Computed values

Task: estimate the HSE06 result for magnesium metagermanate (R-3c, no. 167).
Answer: computed band-gap energy 4.83 eV
Experimentally, MgGeO3 (Pbca) has an optical gap of 5.68 eV (polycrystal, 295 K, diffuse reflectance).

Task: estimate the r2SCAN result for LaHgTe (P4/nmm).
Answer: volume 30.8 Å^3/atom